Simulation summary

At the PBE level, Ti3CN2 (C2/m) (C2/m site ordering) shows an atomic volume of 9.8 Å³ per atom.
At the PBEsol level, MnPtCoPd (P4mm) (remark: not the ground state) shows an atomic volume of 13.5 Å³ per atom.
At the LDA level, SrTiO3 (P4mm) shows an atomic volume of 11.5 Å³ per atom. Experimentally, SrTiO3 (Pm-3m) has a volume of 11.91 Å³/atom (diffraction).
According to PBE, Heusler MnCo2Si (Fm-3m) has an atomic volume of 11.2 Å³ per atom. As measured, it has a volume of 11.09 Å³/atom (diffraction).
At the PBE level, Si5Ge3 (P-43m) (under uniaxial strain of -2.25% in the [110] direction) shows an atomic volume of 21.4 Å³ per atom.
At the PET-MAD-S 1.6+D3(BJ) (machine-learned potential) level, Zn3P2 (Ia-3) shows an atomic volume of 17.9 Å³ per atom. Measurements on Zn3P2 (P42/nmc) find a volume of 18.59 Å³/atom (diffraction).
According to PET-OMAD-S (machine-learned potential), SnHfSiO6 (P2) (under uniaxial strain of +3% in the [010] direction) has an atomic volume of 20.0 Å³ per atom.
At the MACE-MPA-0 (machine-learned potential) level, rock-salt SiC (Fm-3m) shows an atomic volume of 8.5 Å³ per atom. Experiment gives SiC (R3m) a volume of 10.33 Å³/atom (diffraction).
At the r2SCAN+D3(BJ) level, Li2TeO3 (Cmm2) shows an atomic volume of 14.2 Å³ per atom. Experimentally, Li2TeO3 (C2/m) has a volume of 27.53 Å³/atom (diffraction).
According to PBEsol, β-Cr2N (P-31m) has an atomic volume of 9.3 Å³ per atom. As measured, Cr2N (P-31m) has a volume of 9.97 Å³/atom (diffraction).
According to r2SCAN, brownmillerite Sr2In2O5 (Ima2) has an atomic volume of 15.7 Å³ per atom. In the lab, it shows a volume of 15.46 Å³/atom (diffraction).
At the PET-MAD-S 1.6 (machine-learned potential) level, CaCO3 (Pnma) (under uniaxial strain of -2% in the [001] direction) shows an atomic volume of 12.4 Å³ per atom. In experiments on unstrained CaCO3 (Pnma), the volume is 11.35 Å³/atom (diffraction).
At the PBE level, Sr2ZrPbO6 (P4mm) shows an atomic volume of 15.6 Å³ per atom.
At the LDA level, LiMgPtSn (F-43m) shows an atomic volume of 16.0 Å³ per atom. When it is measured, the volume is 16.36 Å³/atom (diffraction).
At the PET-OMat-S (machine-learned potential) level, CGeSi (Imma) shows an atomic volume of 15.0 Å³ per atom.
According to PBEsol, zinc-blende ZnSe (F-43m) has an atomic volume of 22.3 Å³ per atom. Experimentally, it has a volume of 22.76 Å³/atom (diffraction).
According to PET-MAD-S 1.6+D3(BJ) (machine-learned potential), cubic AlAs has an atomic volume of 22.6 Å³ per atom. Experimentally, it has a volume of 22.67 Å³/atom (diffraction).
At the MACE-MPA-0 (machine-learned potential) level, TiNbVN3 (Imm2) (biaxially strained by +4.5% in the (100) plane) shows an atomic volume of 10.2 Å³ per atom.
According to PBE, SiO2 (P6_222) (biaxially strained by -2% in the (0001) plane) has an atomic volume of 13.8 Å³ per atom. Experimentally, unstrained SiO2 (P6222) has a volume of 13.23 Å³/atom (diffraction).
At the PBEsol level, MnFe2Co (Pmmm) shows an atomic volume of 11.0 Å³ per atom.
According to PBE, Nb4CN3 (P3m1) (biaxially strained by -2.25% in the (0001) plane) has an atomic volume of 13.0 Å³ per atom.
According to PET-OMat-S (machine-learned potential), Fe4O3S3 (R32) (remark: not the ground state) has an atomic volume of 14.5 Å³ per atom.
According to CHGNet 0.3.0+D3(BJ) (machine-learned potential), In4Se3S (R3m) (pressure: 1 GPa) has an atomic volume of 27.3 Å³ per atom.
At the PET-OMAD-S (machine-learned potential) level, SrCaZrTiO6 (P-42c) (+1% uniaxial strain along [001]) shows an atomic volume of 12.4 Å³ per atom.
At the PBE level, Pb4S3Se (R-3m) (pressure: 1.5 GPa) shows an atomic volume of 27.1 Å³ per atom.
According to PET-OMat-S (machine-learned potential), VMoN2 (P4/mmm) (at 6 GPa) has an atomic volume of 9.3 Å³ per atom.
According to PBEsol, MoP (P-6m2) (at 1.5 GPa) has an atomic volume of 14.1 Å³ per atom. Measurements on MoP (P-6m2) at ambient pressure find a volume of 14.35 Å³/atom (diffraction).
According to PET-OMat-S (machine-learned potential), HfGeSi2O8 (Pmmm) has an atomic volume of 9.8 Å³ per atom.
According to SevenNet-0 (machine-learned potential), KLiTaNbO6 (R3) has an atomic volume of 12.9 Å³ per atom.
At the PBEsol level, FeCo2Mn (Pmmm) shows an atomic volume of 10.1 Å³ per atom.
At the CHGNet 0.3.0 (machine-learned potential) level, BaFCl (P4/nmm) shows an atomic volume of 24.3 Å³ per atom. When BaFCl (P4/nmm) is measured, the volume is 23.56 Å³/atom (diffraction).
At the r2SCAN level, B2NAs (P-4m2) (biaxially strained by -0.5% in the (110) plane) shows an atomic volume of 9.5 Å³ per atom.